According to GGA-PBEsol, antiperovskite CInSc3 has a volume of 18.4 Å³/atom. According to GGA-PBEsol, CsRbO in F-43m has a volume of 27.3 Å³/atom. At the PBE+D3(BJ) level, GaIn3S2Se2 in P3m1, trigonal shows a volume of 26.8 Å³/atom. At the PET-MAD-S 1.6 (machine-learned potential) level, ordered Ga0.5Al1.5O3 in R-3, rhombohedral shows a volume of 9.3 Å³/atom. According to bond-order (force field), Cd2SeTe in P3m1 has a volume of 30.7 Å³/atom. According to PET-OMat-S (machine-learned potential), Ti2TaNiPd2Ge3 in Amm2 has a volume of 15.3 Å³/atom. According to GGA-PBEsol, In2GaP2As in P3m1 has a volume of 24.5 Å³/atom. At the PET-MAD-S 1.6 (machine-learned potential) level, Mg3STe2 in Immm shows a volume of 23.4 Å³/atom. At the LDA level, ordered Mg0.25Zn0.75Cl2 in P1, triclinic shows a volume of 22.5 Å³/atom. According to MACE-MPA-0+D3(BJ) (machine-learned potential), GaO9P3 in Cc, monoclinic has a volume of 12.2 Å³/atom. At the WC level, Mg3ZnSe4 in P-43m shows a volume of 25.2 Å³/atom. At the GGA-PBEsol level, SbSn in I-4m2, tetragonal shows a volume of 27.7 Å³/atom. In experiments on SbSn (Fm-3m), the volume is 28.79 Å³/atom (diffraction).